Relaxed structures from a DFT study of Ag on Ga's site in GaP (F-43m)

They can include metastable forms and reference structures, such as a clean host or a free molecule. Learned potentials proposed many of the starting structures, and made any amorphous part.

A periodic cell (AgGa26P27, charge -2), relaxed in r2SCAN:
54
Lattice="-8.178 0 8.178 0 8.178 8.178 -8.178 8.178 0" pbc="T T T"
P -4.089 4.094 4.09
P -6.816 6.815 4.076
P -9.543 9.54 4.083
Ga -8.178 8.177 5.442
Ga -5.459 5.463 5.458
Ga -10.899 10.907 5.457
P -6.813 4.076 6.815
P -9.542 6.811 6.815
P -4.075 6.814 6.818
P -12.274 9.541 6.813
P -6.814 9.539 6.816
P -9.54 12.281 6.817
Ag -8.179 0.033 8.176
Ga -8.177 5.443 8.177
Ga -10.915 8.179 8.178
Ga -5.442 8.177 8.179
Ga -13.64 10.893 8.221
Ga -8.178 10.918 8.178
Ga -10.889 13.647 8.226
P -9.539 4.078 9.542
P -12.28 6.814 9.539
P -6.813 6.81 9.545
P -9.539 9.539 9.542
P -4.081 9.54 9.545
P -12.267 12.263 9.537
P -6.815 12.283 9.54
P -14.961 9.574 9.574
P -9.569 14.97 9.573
Ga -10.898 5.462 10.897
Ga -13.645 8.225 10.888
Ga -8.177 8.178 10.916
Ga -16.314 10.891 10.894
Ga -10.912 10.908 10.915
Ga -5.458 10.907 10.898
Ga -13.624 13.618 10.911
Ga -8.225 13.646 10.889
Ga -10.895 16.316 10.896
P -9.538 6.813 12.28
P -12.266 9.529 12.269
P -6.81 9.541 12.276
P -14.998 12.263 12.266
P -9.534 12.263 12.271
P -12.265 14.989 12.268
Ga -10.888 8.224 13.645
Ga -13.62 10.909 13.621
Ga -8.221 10.891 13.641
Ga -16.309 13.646 13.645
Ga -10.908 13.618 13.625
Ga -13.637 16.316 13.637
P -9.572 9.572 14.962
P -12.263 12.263 15
P -14.962 14.97 14.962
Ga -10.892 10.891 16.314
Ga -13.645 13.647 16.308

A periodic cell (AgGa26P27, atomic moments summing to 1.2 μB), relaxed in r2SCAN:
54
Lattice="-8.178 0 8.178 0 8.178 8.178 -8.178 8.178 0" pbc="T T T"
Ga -2.734 0.025 2.733
Ga -5.454 2.736 2.723
Ga -8.173 5.46 2.739
P -4.088 4.085 4.09
P -6.808 6.814 4.101
P -9.538 9.543 4.098
Ga -5.447 0.025 5.443
Ga -2.724 2.737 5.455
Ga -5.457 5.443 5.457
Ga -10.901 5.453 5.455
Ga -8.177 8.179 5.456
P -6.822 4.07 6.817
P -9.538 6.81 6.818
P -4.099 6.816 6.809
P -12.259 9.542 6.818
P -6.815 9.544 6.816
P -9.537 12.274 6.818
Ag -8.179 0.055 8.178
Ga -8.178 5.445 8.178
Ga -13.62 5.461 8.185
Ga -2.731 5.466 8.168
Ga -10.901 8.178 8.179
Ga -5.455 8.18 8.177
Ga -13.632 10.897 8.185
Ga -8.177 10.911 8.179
P -9.537 4.07 9.535
P -12.255 6.814 9.548
P -6.818 6.812 9.537
P -9.541 9.543 9.541
P -4.094 9.543 9.538
P -12.266 12.267 9.548
P -6.816 12.274 9.541
P -14.915 9.541 9.622
P -9.58 14.951 9.595
Ga -10.898 5.444 10.899
Ga -5.457 5.457 10.9
Ga -13.601 8.183 10.934
Ga -8.179 8.179 10.9
Ga -16.347 10.898 10.904
Ga -10.903 10.907 10.907
P -9.547 6.817 12.257
P -6.818 9.544 12.26
P -12.264 9.55 12.269
P -14.986 12.267 12.269
P -9.545 12.268 12.267
P -12.267 14.985 12.267
Ga -8.185 5.466 13.621
Ga -10.924 8.192 13.609
Ga -13.627 10.906 13.63
Ga -8.201 10.895 13.629
P -9.609 9.547 14.921
P -12.266 12.267 14.989
P -14.942 14.951 14.951
Ga -10.903 10.894 16.335

A periodic cell (AgGa26P27, charge +2), relaxed in r2SCAN:
54
Lattice="-8.178 0 8.178 0 8.178 8.178 -8.178 8.178 0" pbc="T T T"
Ga -5.464 2.758 2.717
Ga -2.714 5.423 2.718
Ga -8.159 5.485 2.743
Ga -8.183 10.891 2.734
Ga -2.757 0.065 2.751
Ga -5.388 8.149 2.789
P -4.087 4.075 4.091
P -6.802 6.805 4.119
P -9.538 9.538 4.113
Ga -5.427 0.063 5.42
Ga -2.774 8.166 5.404
Ga -2.716 2.756 5.461
Ga -5.462 5.422 5.463
Ga -10.898 5.461 5.459
Ga -8.174 8.179 5.465
Ga -5.461 10.906 5.461
P -6.832 4.046 6.826
P -9.535 6.804 6.82
P -4.118 6.81 6.801
P -12.243 9.537 6.817
P -6.821 9.541 6.821
P -9.53 12.286 6.823
Ga -2.735 5.494 8.145
Ag -8.172 0.08 8.186
Ga -8.178 5.445 8.177
Ga -13.615 5.486 8.201
Ga -10.891 8.179 8.181
Ga -5.465 8.18 8.174
Ga -13.624 10.889 8.165
Ga -8.177 10.921 8.18
Ga -2.733 10.891 8.178
P -9.526 4.048 9.528
P -6.822 6.805 9.534
P -9.536 9.541 9.535
P -4.114 9.541 9.537
P -6.822 12.288 9.533
P -12.235 6.804 9.554
P -12.262 12.263 9.552
P -9.592 14.986 9.602
P -14.883 9.49 9.654
Ga -5.462 5.465 10.893
Ga -8.181 8.181 10.891
Ga -10.896 10.906 10.895
P -9.553 6.81 12.24
P -6.82 9.541 12.245
P -12.264 9.559 12.271
P -14.981 12.264 12.273
P -9.554 12.263 12.26
P -12.266 14.973 12.266
Ga -8.203 5.493 13.618
Ga -8.187 10.89 13.62
P -9.632 9.495 14.9
P -14.933 14.986 14.943
P -12.27 12.259 14.982

A periodic cell (AgGa26P27, charge -1, atomic moments summing to 0.6 μB), relaxed in r2SCAN:
54
Lattice="-8.178 0 8.178 0 8.178 8.178 -8.178 8.178 0" pbc="T T T"
Ga -2.699 0.001 2.7
P -4.088 4.086 4.088
P -6.81 6.816 4.083
P -9.531 9.545 4.079
Ga -2.73 2.719 5.449
Ga -8.175 8.179 5.444
Ga -5.478 0 5.477
Ga -10.904 5.452 5.452
Ga -5.454 5.458 5.454
P -6.816 4.088 6.817
P -9.54 6.819 6.815
P -4.081 6.817 6.81
P -12.279 9.544 6.827
P -6.81 9.541 6.813
P -9.546 12.255 6.81
Ag -8.176 0.023 8.179
Ga -8.179 5.452 8.179
Ga -10.912 8.178 8.181
Ga -5.443 8.179 8.175
Ga -13.645 10.914 8.216
Ga -8.178 10.906 8.178
Ga -10.906 13.626 8.183
P -9.54 4.086 9.541
P -12.276 6.818 9.547
P -6.813 6.819 9.541
P -9.544 9.541 9.545
P -4.076 9.545 9.532
P -12.267 12.27 9.545
P -6.809 12.257 9.546
P -14.958 9.574 9.582
P -9.556 14.914 9.561
Ga -10.902 5.46 10.9
Ga -5.45 5.454 10.905
Ga -13.64 8.223 10.897
Ga -8.181 8.178 10.911
Ga -16.318 10.915 10.893
Ga -10.912 10.909 10.915
Ga -5.45 10.897 10.906
Ga -8.184 13.624 10.909
P -9.546 6.816 12.275
P -12.265 9.534 12.268
P -6.825 9.543 12.278
P -14.988 12.271 12.267
P -9.54 12.27 12.271
P -12.265 15 12.268
Ga -10.894 8.223 13.638
Ga -13.619 10.909 13.622
Ga -8.215 10.912 13.644
Ga -16.35 13.624 13.625
P -9.572 9.57 14.955
P -12.263 12.269 14.993
P -14.977 14.914 14.974
Ga -10.887 10.909 16.317
Ga -13.628 13.626 16.349

A periodic cell (AgGa26P27, charge +1, atomic moments summing to 0.6 μB), relaxed in r2SCAN:
54
Lattice="-8.178 0 8.178 0 8.178 8.178 -8.178 8.178 0" pbc="T T T"
Ga -2.728 0.042 2.726
Ga -5.455 2.737 2.723
Ga -2.725 5.447 2.724
Ga -8.165 5.46 2.742
P -4.088 4.075 4.09
P -6.809 6.811 4.102
P -9.535 9.538 4.098
Ga -5.455 0.043 5.447
Ga -2.723 2.739 5.455
Ga -5.454 5.446 5.454
Ga -10.898 5.462 5.458
Ga -8.175 8.181 5.457
P -6.821 4.072 6.819
P -9.536 6.812 6.819
P -4.1 6.813 6.808
P -12.26 9.537 6.82
P -6.814 9.541 6.815
P -9.536 12.267 6.819
Ag -8.178 0.043 8.179
Ga -5.453 2.729 8.178
Ga -13.617 5.462 8.192
Ga -8.178 5.452 8.178
Ga -2.735 5.468 8.16
Ga -10.9 8.181 8.18
Ga -5.456 8.182 8.175
Ga -8.177 10.909 8.18
P -9.536 4.072 9.536
P -12.254 6.812 9.548
P -6.82 6.814 9.535
P -9.542 9.541 9.541
P -4.093 9.54 9.533
P -6.815 12.266 9.54
P -14.921 9.531 9.618
P -12.269 12.263 9.553
P -9.572 14.937 9.588
Ga -8.175 2.73 10.905
Ga -5.46 5.466 10.896
Ga -13.6 8.185 10.935
Ga -8.181 8.182 10.899
Ga -10.903 10.909 10.906
P -9.548 6.814 12.255
P -12.264 9.546 12.269
P -6.824 9.541 12.26
P -14.981 12.263 12.266
P -9.549 12.265 12.268
P -12.267 14.982 12.267
Ga -8.193 5.466 13.617
Ga -10.923 8.195 13.61
Ga -13.627 10.908 13.631
Ga -8.197 10.908 13.63
P -9.601 9.536 14.927
P -12.263 12.263 14.985
P -14.949 14.937 14.958
Ga -10.901 10.906 16.341

A periodic cell (AgGa63P64, charge -2), relaxed in r2SCAN:
128
Lattice="-10.904 0 10.904 0 10.904 10.904 -10.904 10.904 0" pbc="T T T"
P -4.088 4.091 4.088
P -6.817 6.819 4.087
P -9.546 9.545 4.075
P -12.267 12.266 4.077
Ga -8.188 8.19 5.442
Ga -10.906 10.906 5.441
Ga -13.623 13.625 5.444
Ga -5.452 5.456 5.451
P -6.815 4.091 6.815
P -9.54 6.818 6.815
P -4.088 6.818 6.816
P -12.268 9.541 6.813
P -6.816 9.541 6.816
P -14.992 12.27 6.817
P -9.541 12.268 6.812
P -12.269 14.993 6.817
Ga -8.186 5.447 8.185
Ga -10.907 8.178 8.177
Ga -5.444 8.189 8.187
Ga -13.63 10.902 8.177
Ga -8.178 10.908 8.177
Ga -16.364 13.625 8.185
Ga -10.901 13.632 8.177
Ga -13.621 16.368 8.187
P -9.542 4.079 9.543
P -12.267 6.813 9.54
P -6.816 6.818 9.54
P -14.994 9.541 9.54
P -9.541 9.541 9.541
P -4.077 9.544 9.546
P -17.73 12.266 9.541
P -12.267 12.268 9.54
P -6.812 12.268 9.541
P -14.99 14.993 9.539
P -9.541 14.995 9.541
P -12.264 17.735 9.545
Ag -10.906 0.024 10.902
Ga -10.904 5.442 10.904
Ga -13.63 8.178 10.901
Ga -8.178 8.178 10.907
Ga -16.367 10.906 10.903
Ga -10.904 10.905 10.903
Ga -5.441 10.905 10.905
Ga -19.093 13.621 10.944
Ga -13.631 13.631 10.907
Ga -8.177 13.632 10.901
Ga -16.354 16.358 10.909
Ga -10.904 16.369 10.904
Ga -13.617 19.098 10.948
P -12.266 4.079 12.265
P -14.993 6.818 12.267
P -9.54 6.813 12.268
P -17.733 9.545 12.262
P -12.267 9.541 12.267
P -6.814 9.541 12.268
P -20.41 12.306 12.301
P -14.996 12.268 12.267
P -9.541 12.268 12.267
P -4.078 12.266 12.267
P -17.707 15.005 12.262
P -12.267 14.995 12.267
P -6.817 14.994 12.269
P -15.004 17.709 12.265
P -9.545 17.735 12.263
P -12.3 20.419 12.299
Ga -13.622 5.448 13.621
Ga -16.365 8.19 13.62
Ga -10.902 8.178 13.63
Ga -19.098 10.947 13.614
Ga -13.63 10.908 13.63
Ga -8.178 10.903 13.63
Ga -21.768 13.62 13.618
Ga -16.362 13.633 13.634
Ga -10.907 13.632 13.631
Ga -5.445 13.625 13.622
Ga -19.079 16.351 13.632
Ga -13.633 16.361 13.634
Ga -8.188 16.369 13.62
Ga -16.353 19.078 13.633
Ga -10.949 19.099 13.614
Ga -13.621 21.767 13.62
P -12.268 6.817 14.993
P -14.992 9.542 14.992
P -9.54 9.541 14.994
P -17.71 12.262 15.002
P -12.267 12.268 14.996
P -6.816 12.27 14.992
P -20.449 15.005 15.004
P -14.992 14.991 14.993
P -9.539 14.994 14.991
P -17.72 17.718 14.992
P -12.264 17.71 15.003
P -15.006 20.446 15.005
Ga -19.078 13.633 16.349
Ga -13.621 8.19 16.364
Ga -16.356 10.914 16.356
Ga -10.903 10.905 16.367
Ga -13.633 13.633 16.363
Ga -8.186 13.625 16.363
Ga -21.802 16.357 16.358
Ga -16.356 16.355 16.356
Ga -10.911 16.358 16.354
Ga -19.079 19.078 16.359
Ga -13.633 19.078 16.352
Ga -16.356 21.805 16.356
P -12.262 9.544 17.732
P -15.002 12.262 17.71
P -9.541 12.266 17.73
P -17.719 14.991 17.719
P -12.262 15.004 17.709
P -20.447 17.709 17.708
P -14.992 17.718 17.72
P -17.706 20.446 17.706
Ga -13.616 10.945 19.097
Ga -16.349 13.633 19.078
Ga -10.944 13.62 19.093
Ga -19.079 16.361 19.078
Ga -13.632 16.35 19.079
Ga -21.764 19.098 19.096
Ga -16.359 19.078 19.079
Ga -19.091 21.768 19.091
P -12.302 12.305 20.409
P -15.004 15.004 20.45
P -17.709 17.709 20.447
P -20.413 20.419 20.411
Ga -13.619 13.62 21.767
Ga -16.358 16.358 21.801
Ga -19.097 19.099 21.763

A periodic cell (AgGa63P64, atomic moments summing to 1.2 μB), relaxed in r2SCAN:
128
Lattice="-10.904 0 10.904 0 10.904 10.904 -10.904 10.904 0" pbc="T T T"
Ga -2.725 0.012 2.725
Ga -5.452 2.729 2.724
Ga -8.179 5.454 2.726
Ga -10.899 8.187 2.731
P -4.089 4.088 4.089
P -6.815 6.816 4.089
P -9.531 9.542 4.096
P -12.265 12.268 4.093
Ga -5.453 0.01 5.452
Ga -8.18 2.729 5.451
Ga -2.725 2.729 5.453
Ga -10.906 5.454 5.453
Ga -5.453 5.455 5.451
Ga -13.628 8.178 5.453
Ga -8.178 8.177 5.457
Ga -10.901 10.903 5.452
P -6.816 4.088 6.815
P -9.542 6.811 6.817
P -4.09 6.816 6.815
P -12.267 9.54 6.815
P -6.813 9.541 6.813
P -14.992 12.267 6.816
P -9.54 12.269 6.815
P -12.266 14.996 6.815
Ga -8.181 0.012 8.178
Ga -5.452 2.729 8.179
Ga -8.185 5.444 8.183
Ga -13.629 5.451 8.178
Ga -2.727 5.455 8.178
Ga -16.355 8.179 8.18
Ga -10.904 8.177 8.178
Ga -5.456 8.179 8.177
Ga -13.63 10.903 8.178
Ga -8.177 10.905 8.176
Ga -10.903 13.633 8.178
P -9.549 4.071 9.543
P -12.266 6.814 9.542
P -6.818 6.812 9.542
P -14.993 9.54 9.541
P -9.541 9.541 9.541
P -4.093 9.546 9.531
P -17.717 12.267 9.544
P -12.268 12.269 9.54
P -6.816 12.269 9.54
P -14.994 14.996 9.543
P -9.54 14.997 9.54
P -12.267 17.722 9.541
Ag -10.909 0.071 10.901
Ga -10.905 5.446 10.903
Ga -16.355 5.454 10.903
Ga -5.454 5.454 10.903
Ga -19.08 8.188 10.91
Ga -13.63 8.177 10.904
Ga -8.18 8.178 10.904
Ga -2.725 8.194 10.896
Ga -16.357 10.903 10.907
Ga -10.905 10.906 10.904
Ga -5.452 10.904 10.902
Ga -19.089 13.617 10.917
Ga -13.631 13.633 10.905
Ga -8.178 13.633 10.903
Ga -10.904 16.361 10.905
P -12.264 4.071 12.259
P -14.991 6.811 12.267
P -9.542 6.813 12.266
P -17.713 9.542 12.277
P -12.267 9.541 12.267
P -6.816 9.541 12.266
P -20.37 12.267 12.346
P -14.993 12.269 12.268
P -9.541 12.269 12.267
P -4.09 12.269 12.263
P -17.714 14.995 12.27
P -12.269 14.997 12.269
P -6.814 14.996 12.266
P -14.995 17.72 12.267
P -9.54 17.722 12.269
P -12.297 20.409 12.31
Ga -13.625 5.444 13.624
Ga -8.18 5.451 13.629
Ga -16.351 8.178 13.631
Ga -10.904 8.177 13.629
Ga -5.455 8.18 13.627
Ga -13.632 10.905 13.631
Ga -8.179 10.903 13.629
Ga -21.794 13.619 13.627
Ga -16.357 13.63 13.633
Ga -10.905 13.633 13.63
Ga -13.63 16.363 13.631
Ga -19.046 10.917 13.668
P -12.266 6.811 14.99
P -14.995 9.542 14.995
P -9.542 9.541 14.991
P -17.693 12.272 15.019
P -12.268 12.269 14.992
P -6.816 12.267 14.991
P -20.442 14.997 14.999
P -14.992 14.997 14.992
P -9.543 14.996 14.994
P -17.72 17.719 14.992
P -12.265 17.717 14.998
P -14.997 20.443 14.996
Ga -10.905 5.454 16.354
Ga -13.631 8.179 16.352
Ga -8.181 8.18 16.354
Ga -16.356 10.908 16.356
Ga -10.907 10.904 16.356
Ga -19.079 13.63 16.355
Ga -13.633 13.631 16.357
Ga -16.357 16.358 16.355
P -12.278 9.546 17.714
P -15.02 12.273 17.692
P -9.546 12.269 17.716
P -17.72 14.997 17.72
P -12.271 15.002 17.708
P -20.446 17.72 17.717
P -14.993 17.719 17.719
P -17.716 20.443 17.716
Ga -13.664 10.927 19.046
Ga -10.912 8.193 19.081
Ga -16.355 13.63 19.079
Ga -10.93 13.622 19.078
Ga -19.082 16.363 19.082
P -12.34 12.277 20.367
P -15.003 15 20.441
P -17.715 17.718 20.446
P -20.406 20.409 20.412
Ga -13.63 13.62 21.783

A periodic cell (AgGa63P64, charge +2), relaxed in r2SCAN:
128
Lattice="-10.904 0 10.904 0 10.904 10.904 -10.904 10.904 0" pbc="T T T"
Ga -5.453 5.46 0.008
Ga -5.459 2.741 2.722
Ga -2.72 5.439 2.719
Ga -8.18 5.47 2.724
Ga -10.893 8.212 2.732
Ga -5.442 8.172 2.729
Ga -10.902 13.62 2.731
Ga -2.755 0.036 2.751
Ga -8.119 10.906 2.785
P -4.089 4.086 4.087
P -6.812 6.814 4.091
P -9.528 9.543 4.107
P -12.266 12.268 4.102
Ga -8.182 2.742 5.445
Ga -5.454 0.031 5.45
Ga -2.726 2.741 5.458
Ga -10.897 5.46 5.451
Ga -5.452 5.455 5.451
Ga -0.012 5.462 5.452
Ga -13.625 8.189 5.458
Ga -8.175 8.172 5.462
Ga -10.9 10.908 5.458
Ga -5.452 10.901 5.452
Ga -8.18 13.635 5.463
P -6.817 4.086 6.815
P -9.542 6.807 6.824
P -4.091 6.816 6.813
P -12.264 9.544 6.82
P -6.816 9.537 6.815
P -14.99 12.273 6.818
P -9.542 12.269 6.821
P -12.267 15.001 6.821
Ga -8.154 0.035 8.148
Ga -5.447 2.741 8.178
Ga -8.186 5.439 8.183
Ga -13.629 5.459 8.179
Ga -2.725 5.47 8.178
Ga -16.351 8.19 8.184
Ga -10.904 8.18 8.181
Ga -5.462 8.174 8.174
Ga -13.627 10.913 8.18
Ga -8.178 10.905 8.178
Ga -10.905 13.639 8.18
Ga -5.464 13.638 8.178
Ga -8.19 16.373 8.188
P -9.553 4.059 9.549
P -12.265 6.809 9.543
P -6.826 6.808 9.54
P -14.987 9.544 9.543
P -9.542 9.54 9.54
P -4.108 9.548 9.527
P -17.706 12.267 9.541
P -12.265 12.271 9.543
P -6.822 12.27 9.539
P -14.987 15.001 9.541
P -9.546 15.001 9.545
P -12.264 17.74 9.543
Ag -10.903 0.084 10.905
Ga -10.905 5.447 10.903
Ga -5.452 5.462 10.89
Ga -19.079 8.215 10.917
Ga -13.627 8.18 10.904
Ga -8.183 8.181 10.903
Ga -2.727 8.222 10.882
Ga -16.35 10.908 10.908
Ga -10.904 10.908 10.904
Ga -5.462 10.91 10.899
Ga -19.08 13.617 10.903
Ga -13.628 13.639 10.903
Ga -8.181 13.639 10.903
Ga -2.732 13.62 10.894
Ga -10.904 16.378 10.904
P -12.258 4.06 12.256
P -14.984 6.807 12.266
P -9.545 6.81 12.262
P -17.701 9.543 12.279
P -12.267 9.54 12.266
P -6.822 9.545 12.263
P -14.987 12.268 12.266
P -9.544 12.273 12.264
P -4.102 12.269 12.263
P -17.715 14.994 12.275
P -12.263 15.002 12.261
P -6.821 15.001 12.265
P -14.991 17.732 12.264
P -9.544 17.741 12.264
P -12.314 20.449 12.322
P -20.353 12.239 12.362
Ga -8.182 5.46 13.626
Ga -10.905 8.181 13.625
Ga -5.461 8.19 13.621
Ga -13.63 10.905 13.629
Ga -8.182 10.914 13.625
Ga -16.345 13.635 13.626
Ga -10.905 13.639 13.627
Ga -13.621 16.373 13.617
P -12.268 6.809 14.982
P -14.993 9.537 14.992
P -9.544 9.545 14.986
P -17.687 12.286 15.025
P -12.269 12.27 14.986
P -6.82 12.274 14.989
P -20.436 14.995 14.999
P -14.989 15.009 14.984
P -9.543 15.002 14.986
P -17.719 17.72 14.991
P -12.268 17.727 14.993
P -15.006 20.437 15.005
Ga -13.634 8.174 16.346
Ga -8.185 8.19 16.346
Ga -10.909 10.91 16.346
Ga -13.631 13.638 16.343
Ga -16.356 16.364 16.355
P -12.282 9.548 17.701
P -15.025 12.287 17.686
P -9.545 12.269 17.706
P -17.726 15.009 17.724
P -12.277 14.997 17.709
P -20.446 17.73 17.719
P -14.994 17.722 17.719
P -17.708 20.437 17.705
Ga -13.687 10.916 19.025
Ga -10.922 8.219 19.077
Ga -10.916 13.621 19.073
P -12.353 12.243 20.356
P -15 14.995 20.435
P -17.719 17.727 20.445
P -20.393 20.449 20.396

A periodic cell (AgGa63P64, charge -1, atomic moments summing to 0.6 μB), relaxed in r2SCAN:
128
Lattice="-10.904 0 10.904 0 10.904 10.904 -10.904 10.904 0" pbc="T T T"
P -4.088 4.089 4.088
P -6.817 6.817 4.088
P -9.537 9.544 4.079
P -12.255 12.274 4.074
Ga -8.184 8.187 5.448
Ga -10.902 10.904 5.438
Ga -13.624 13.624 5.443
Ga -5.453 5.455 5.451
P -6.816 4.088 6.816
P -9.542 6.813 6.811
P -4.089 6.816 6.815
P -12.266 9.544 6.811
P -6.809 9.542 6.809
P -14.997 12.266 6.813
P -9.542 12.266 6.812
P -12.267 14.993 6.808
Ga -8.185 5.45 8.184
Ga -13.631 5.454 8.177
Ga -16.36 8.177 8.181
Ga -10.905 8.178 8.174
Ga -5.448 8.187 8.183
Ga -13.633 10.903 8.175
Ga -8.174 10.905 8.173
Ga -16.368 13.623 8.186
Ga -10.903 13.633 8.174
Ga -13.632 16.351 8.177
Ga -10.897 19.074 8.175
P -9.544 4.085 9.542
P -12.266 6.819 9.543
P -6.811 6.813 9.541
P -14.997 9.544 9.543
P -9.541 9.541 9.54
P -4.077 9.545 9.536
P -12.269 12.268 9.539
P -6.813 12.266 9.541
P -15.001 14.992 9.541
P -9.541 14.994 9.541
P -12.274 17.711 9.534
P -17.738 12.272 9.555
Ag -10.904 0.032 10.903
Ga -10.905 5.446 10.904
Ga -13.635 8.178 10.904
Ga -8.175 8.178 10.904
Ga -16.372 10.904 10.908
Ga -10.905 10.905 10.904
Ga -5.438 10.904 10.9
Ga -19.096 13.641 10.946
Ga -13.635 13.633 10.905
Ga -8.175 13.633 10.902
Ga -16.357 16.357 10.913
Ga -10.905 16.364 10.904
Ga -13.629 19.077 10.911
Ga -8.18 19.077 10.896
P -12.266 4.085 12.266
P -14.998 6.813 12.267
P -9.543 6.819 12.265
P -17.734 9.546 12.272
P -12.268 9.541 12.268
P -6.811 9.544 12.265
P -20.406 12.31 12.314
P -14.996 12.266 12.267
P -9.54 12.268 12.268
P -4.072 12.273 12.254
P -17.708 15.009 12.271
P -12.268 14.994 12.267
P -6.808 14.993 12.266
P -15.001 17.711 12.265
P -9.536 17.711 12.273
P -12.276 20.368 12.281
Ga -13.625 5.451 13.623
Ga -8.178 5.455 13.631
Ga -16.362 8.188 13.623
Ga -10.904 8.178 13.633
Ga -5.449 8.178 13.627
Ga -19.09 10.949 13.627
Ga -13.635 10.904 13.635
Ga -8.176 10.902 13.632
Ga -21.767 13.645 13.623
Ga -16.363 13.632 13.634
Ga -10.906 13.633 13.634
Ga -5.442 13.624 13.622
Ga -13.633 16.36 13.633
Ga -8.178 16.351 13.63
Ga -10.912 19.075 13.632
Ga -13.593 21.804 13.595
P -12.267 6.813 14.997
P -15.001 9.543 14.999
P -9.543 9.544 14.996
P -17.707 12.267 15.006
P -12.267 12.266 14.995
P -6.812 12.266 14.995
P -20.441 15.011 15.007
P -14.993 14.993 14.993
P -9.542 14.993 15
P -17.719 17.724 14.993
P -12.266 17.71 15.002
P -14.984 20.448 14.984
Ga -13.626 8.187 16.359
Ga -8.181 8.177 16.359
Ga -16.357 10.923 16.356
Ga -10.908 10.903 16.369
Ga -19.078 13.632 16.35
Ga -13.634 13.632 16.362
Ga -8.185 13.624 16.365
Ga -21.799 16.358 16.355
Ga -16.356 16.358 16.356
Ga -10.914 16.357 16.356
Ga -13.628 19.081 16.353
Ga -16.357 21.805 16.356
P -12.272 9.543 17.729
P -15.005 12.267 17.707
P -9.555 12.274 17.734
P -17.719 14.993 17.72
P -12.271 15.011 17.706
P -20.446 17.71 17.71
P -14.993 17.724 17.719
P -17.729 20.448 17.728
Ga -13.624 10.948 19.085
Ga -8.216 10.9 19.117
Ga -16.35 13.632 19.078
Ga -10.946 13.644 19.089
Ga -19.08 16.36 19.079
P -12.307 12.309 20.399
P -15.004 15.008 20.442
P -17.711 17.711 20.446
P -20.437 20.368 20.431
Ga -13.618 13.641 21.766
Ga -16.356 16.357 21.798

A periodic cell (AgGa26P27, charge +2), relaxed in HSE06:
54
Lattice="-8.178 0 8.178 0 8.178 8.178 -8.178 8.178 0" pbc="T T T"
Ga -5.459 2.753 2.719
Ga -2.714 5.42 2.72
Ga -8.154 5.483 2.738
Ga -8.189 10.888 2.733
Ga -2.76 0.082 2.757
Ga -5.385 8.133 2.793
P -4.089 4.078 4.089
P -6.809 6.803 4.123
P -9.531 9.538 4.12
Ga -5.423 0.082 5.418
Ga -2.78 8.149 5.398
Ga -2.719 2.755 5.456
Ga -5.459 5.42 5.462
Ga -10.891 5.462 5.465
Ga -8.172 8.177 5.474
Ga -5.462 10.909 5.466
P -6.832 4.051 6.823
P -9.53 6.803 6.825
P -4.122 6.809 6.809
P -12.234 9.538 6.823
P -6.823 9.549 6.822
P -9.534 12.282 6.821
Ga -2.732 5.49 8.142
Ag -8.171 0.096 8.184
Ga -5.449 2.707 8.158
Ga -8.178 5.439 8.178
Ga -13.621 5.485 8.208
Ga -10.882 8.177 8.184
Ga -5.473 8.18 8.173
Ga -8.177 10.925 8.179
Ga -2.73 10.886 8.179
P -9.529 4.05 9.527
P -12.231 6.803 9.548
P -6.827 6.807 9.529
P -9.533 9.549 9.533
P -4.116 9.541 9.53
P -6.82 12.283 9.537
P -12.267 12.262 9.55
P -9.599 14.989 9.609
P -14.877 9.486 9.663
Ga -5.468 5.466 10.886
Ga -8.183 8.18 10.883
Ga -10.889 10.909 10.893
P -9.547 6.809 12.236
P -6.827 9.543 12.239
P -12.264 9.566 12.268
P -14.982 12.265 12.271
P -9.547 12.267 12.262
P -12.268 14.967 12.267
Ga -8.208 5.488 13.621
Ga -8.185 10.887 13.624
P -9.64 9.487 14.89
P -14.925 14.988 14.933
P -12.268 12.266 14.987

A periodic cell (AgGa26P27, net moment 2 μB), relaxed in HSE06:
54
Lattice="-8.178 0 8.178 0 8.178 8.178 -8.178 8.178 0" pbc="T T T"
Ga -2.733 0.036 2.732
Ga -5.452 2.731 2.724
Ga -8.167 5.458 2.739
Ga -5.423 8.178 2.756
P -4.09 4.091 4.089
P -6.804 6.811 4.1
P -9.533 9.545 4.098
Ga -5.447 0.037 5.443
Ga -2.726 2.735 5.452
Ga -10.9 5.45 5.457
Ga -5.461 5.438 5.465
Ga -8.173 8.175 5.456
P -6.825 4.063 6.818
P -9.537 6.812 6.82
P -4.095 6.817 6.805
P -12.258 9.545 6.822
P -6.816 9.545 6.818
P -9.541 12.275 6.815
Ag -8.179 0.063 8.178
Ga -8.178 5.438 8.177
Ga -13.621 5.46 8.191
Ga -2.729 5.469 8.163
Ga -10.901 8.175 8.184
Ga -5.454 8.176 8.175
Ga -13.636 10.893 8.188
Ga -8.176 10.915 8.179
P -9.536 4.063 9.532
P -6.82 6.812 9.536
P -9.537 9.546 9.539
P -4.092 9.548 9.53
P -12.263 12.27 9.54
P -6.813 12.274 9.544
P -12.257 6.811 9.552
P -14.915 9.538 9.623
P -9.581 14.951 9.6
Ga -10.891 5.438 10.895
Ga -5.457 5.453 10.898
Ga -8.181 8.176 10.902
Ga -16.343 10.894 10.901
Ga -10.903 10.908 10.905
P -9.55 6.816 12.26
P -6.826 9.55 12.262
P -12.267 9.551 12.268
P -14.993 12.271 12.271
P -9.541 12.272 12.262
P -12.267 14.989 12.267
Ga -8.191 5.467 13.624
Ga -10.923 8.192 13.609
Ga -13.629 10.909 13.631
Ga -8.21 10.894 13.632
P -9.609 9.544 14.92
P -14.938 14.952 14.95
P -12.271 12.272 14.994
Ga -10.899 10.892 16.326
